Hg6S3SeTe2 in P3m1; PET-OMAD-S (machine-learned potential) (remark: without LO-TO splitting); maximum zone-center phonon frequency (no LO-TO splitting) 262 cm^-1
AsIn₆P₅ in P3m1, #156; GFN1-xTB (tight binding) (remark: without LO-TO splitting); maximum zone-center phonon frequency (no LO-TO splitting) 350 cm^-1
rhombohedral barium titanium oxide; DFT (PBEsol) (remark: without LO-TO splitting); maximum zone-center phonon frequency (no LO-TO splitting) 514 cm^-1 [experimental value: highest zone-centre phonon 522 cm⁻¹ (single crystal, Raman scattering)]
TaTi in Cmmm, #65, under uniaxial strain of +2.4% in the [100] direction, other dimensions fixed; DFT (PBE) (remark: without LO-TO splitting); maximum zone-center phonon frequency (no LO-TO splitting) 172 cm^-1
rock-salt rubidium chloride; DFT (PBEsol) (remark: without LO-TO splitting); maximum zone-center phonon frequency (no LO-TO splitting) 114 cm^-1 [experimental value: RbCl (Fm-3m): highest zone-centre phonon 118 cm⁻¹ (film, far-infrared transmission)]
Ga₂PSb in P4̄m2, #115, (001)-plane biaxial strain: +3%; PBE+D3(BJ) (remark: without LO-TO splitting); maximum zone-center phonon frequency (no LO-TO splitting) 313 cm^-1
white tin (elemental tin), -0.8% uniaxial strain parallel to [110]; DFT (PBEsol) (remark: without LO-TO splitting); maximum zone-center phonon frequency (no LO-TO splitting) 139 cm^-1 [experimental value: Sn (β-Sn, I41/amd): highest zone-centre phonon 126.6 cm⁻¹ (Γ5 mode, zero-pressure value of fit to pressure data, Raman spectroscopy)]
Al₂CTe in R3m, #160, sheared by +1.5% between the [11̄00] and [0001] axes; rev-vdW-DF2 (remark: without LO-TO splitting); maximum zone-center phonon frequency (no LO-TO splitting) 677 cm^-1
NaNbS₂ in P6₃/mmc, #194; r2SCAN meta-GGA (remark: without LO-TO splitting); maximum zone-center phonon frequency (no LO-TO splitting) 413 cm^-1
InGaSeTe in P-6m2; PBE+D3(BJ) (remark: without LO-TO splitting); maximum zone-center phonon frequency (no LO-TO splitting) 288 cm^-1
rock-salt titanium monocarbide in Fm3̄m, #225; revTPSS (remark: without LO-TO splitting); maximum zone-center phonon frequency (no LO-TO splitting) 554 cm^-1
O₆Pb₂SnTi in P4/mmm, #123; SevenNet-0 (machine-learned potential) (remark: without LO-TO splitting); maximum zone-center phonon frequency (no LO-TO splitting) 715 cm^-1
indium(II) sulfide (InS) in C2/m, #12; revPBE+D3(BJ) (remark: without LO-TO splitting); maximum zone-center phonon frequency (no LO-TO splitting) 298 cm^-1 [experimental value: InS (Pnnm): highest zone-centre phonon 317.6 cm⁻¹ (single crystal, 300 K, Raman scattering)]
AlAs₃Ga₂ in Imm2, #44, under uniaxial strain of +1.6% in the [010] direction, other dimensions fixed; PET-OMat-S (machine-learned potential) (remark: without LO-TO splitting); maximum zone-center phonon frequency (no LO-TO splitting) 338 cm^-1
orthorhombic silicon(IV) selenide, (001)-plane biaxial strain: -1.5%; r²SCAN+D3(BJ) (remark: without LO-TO splitting); maximum zone-center phonon frequency (no LO-TO splitting) 507 cm^-1 [experimental value: unstrained SiSe2 (bulk chain structure of edge-sharing tetrahedra, Ibam): highest zone-centre phonon 515 cm⁻¹ (Raman)]
hafnium zirconate (HfZrO₄) in I4̄m2, #119, sheared by +3% between the [110] and [001] axes; DFT (PBEsol) (remark: without LO-TO splitting); maximum zone-center phonon frequency (no LO-TO splitting) 629 cm^-1
Ga₂SeTe in P3m1, #156; rev-vdW-DF2 (remark: without LO-TO splitting); maximum zone-center phonon frequency (no LO-TO splitting) 282 cm^-1
Ge₄SSe₇ in C2, #5; PET-OMat-S+D3(BJ) (machine-learned potential) (remark: doubtful: it relaxed to a cell whose proportions differ from the given one's by over 8%; without LO-TO splitting); maximum zone-center phonon frequency (no LO-TO splitting) 352 cm^-1
GaInPSb in P3m1, #156, at 6 gigapascals; PBE+D3(BJ) (remark: without LO-TO splitting); maximum zone-center phonon frequency (no LO-TO splitting) 371 cm^-1
Au₂Hf in I4/mmm, #139; DFT (PBEsol) (remark: without LO-TO splitting); maximum zone-center phonon frequency (no LO-TO splitting) 148 cm^-1
MoRu in P6̄m2, #187, biaxially strained by -3.6% in the (0001) plane, cell otherwise fixed; DFT (PBE) (remark: without LO-TO splitting); maximum zone-center phonon frequency (no LO-TO splitting) 186 cm^-1
Cs6CdZnBr10 in I-42m; PET-OMAD-S (machine-learned potential) (remark: without LO-TO splitting); maximum zone-center phonon frequency (no LO-TO splitting) 218 cm^-1
Ge₃PbSe₈ in Cmmm, #65; PET-OMat-S (machine-learned potential) (remark: without LO-TO splitting); maximum zone-center phonon frequency (no LO-TO splitting) 192 cm^-1
indium zinc sulfide (ZnIn₂S₄), two-dimensional (2D) nanosheet; DFT (PBE) (remark: without LO-TO splitting); maximum zone-center phonon frequency (no LO-TO splitting) 359 cm^-1
NaLaCu10 in P6/mmm; PET-OMat-S (machine-learned potential) (remark: without LO-TO splitting); maximum zone-center phonon frequency (no LO-TO splitting) 275 cm^-1
Al₂As₃Ga in I4̄m2, #119; GFN1-xTB (tight binding) (remark: without LO-TO splitting); maximum zone-center phonon frequency (no LO-TO splitting) 352 cm^-1
C₁₂Cd, two-dimensional (2D) nanosheet; DFT (PBEsol) (remark: without LO-TO splitting); maximum zone-center phonon frequency (no LO-TO splitting) 1515 cm^-1
AlInN₂ in I4̄2d, #122, (001)-plane biaxial strain: +1.2%; DFT (PBEsol) (remark: without LO-TO splitting); maximum zone-center phonon frequency (no LO-TO splitting) 686 cm^-1
SC16 gallium(III) arsenide, at 4 gigapascals; Tersoff (force field) (remark: doubtful: the result may have an error that comes from the set-up or the analysis; without LO-TO splitting); maximum zone-center phonon frequency (no LO-TO splitting) 408 cm^-1 [experimental value: GaAs (F-43m) at ambient pressure: highest zone-centre phonon 268.2 cm⁻¹ (far-infrared ellipsometry)]
CuPt-ordered AsGa₂P; GFN1-xTB (tight binding) (remark: without LO-TO splitting); maximum zone-center phonon frequency (no LO-TO splitting) 303 cm^-1
wurtzite cadmium(II) selenide in P6₃mc, #186; PET-OMAD-S (machine-learned potential) (remark: without LO-TO splitting); maximum zone-center phonon frequency (no LO-TO splitting) 184 cm^-1
HgZn5S6 in Pm; Stillinger-Weber (force field) (remark: without LO-TO splitting); maximum zone-center phonon frequency (no LO-TO splitting) 466 cm^-1